Simulation summary

We ran DD-r2SCANH with spin-orbit coupling on zinc-blende BePo in No. 216 and found that its theoretical Eg is 1.64 eV.
When Ba3Sc2O5I2 in No. 139 is calculated with HSE06+D3, the theoretical Eg is 4.72 eV.
When SrBi2O6 in No. 162 is calculated with DD-r2SCANH with spin-orbit coupling, the theoretical Eg is 3.76 eV. Experimentally, it has an optical gap of 2.0 eV (diffuse reflectance).
When SrLaTa2O3N3 in No. 1 is calculated with HSE06, the theoretical Eg is 2.04 eV.
When Cu3NbTe2Se2 in No. 35 is calculated with r2SCAN+rVV10, the theoretical Eg is 1.11 eV.
We ran r2SCAN+rVV10 on Cd2Ge2AsP3 in No. 5 and found that its theoretical Eg is 1.00 eV.
When β-TeO3 is calculated with HSE06, the theoretical Eg is 3.02 eV. When it is measured, the band gap is 3.25 eV (VF3-type rhombohedral (phase I, beta-TeO3), powder).
When UTiNb2O10 in No. 70 is calculated with r2SCAN, the theoretical Eg is 2.51 eV.
We ran HSE06 on Ra4Hf3TiO12 in P4/mmm and found that its theoretical Eg is 3.32 eV.
We ran GW (G0W0@r2SCAN) on AuScS2 in R-3m (start: r²SCAN) and found that its theoretical Eg is 2.57 eV.
We ran HSE06 on PtTeI2 in No. 11 (remark: without spin-orbit coupling) and found that its theoretical Eg is 0.14 eV.
When MgZn2Se3 in No. 44 is calculated with HSE06, the theoretical Eg is 2.82 eV.
When marokite (CaMn2O4) is calculated with HSE06, the theoretical Eg is 3.76 eV.
When Sc4OsPt3 in No. 123 is calculated with r2SCAN, the theoretical Eg is 0.00 eV.
We ran r2SCAN+rVV10 on SbO(PO4) in No. 15 and found that its theoretical Eg is 3.71 eV.
When As2SO6 in No. 18 is calculated with HSE06 with spin-orbit coupling, the theoretical Eg is 5.75 eV.
When LaSbTe in No. 62 is calculated with HSE06, the theoretical Eg is 0.44 eV.
We ran r2SCAN+rVV10 on AlTe in No. 194 and found that its theoretical Eg is 1.08 eV.
When PtIn6Ge2O9 in No. 225 is calculated with HSE06, the theoretical Eg is 2.54 eV.
When BaAs2 in No. 7 is calculated with an optimally tuned hybrid with spin-orbit coupling, the theoretical Eg is 0.82 eV.
We ran DD-r2SCANH with spin-orbit coupling on Mg3CdS4 in No. 215 and found that its theoretical Eg is 4.77 eV.
When Cu2HgSnTe3S in No. 8 is calculated with r2SCAN+rVV10, the theoretical Eg is 0.00 eV.
We ran HSE06 on GaSiTe in R-3m and found that its theoretical Eg is 1.10 eV.
We ran r2SCAN on ZrTi2Sb in No. 131 and found that its theoretical Eg is 0.00 eV.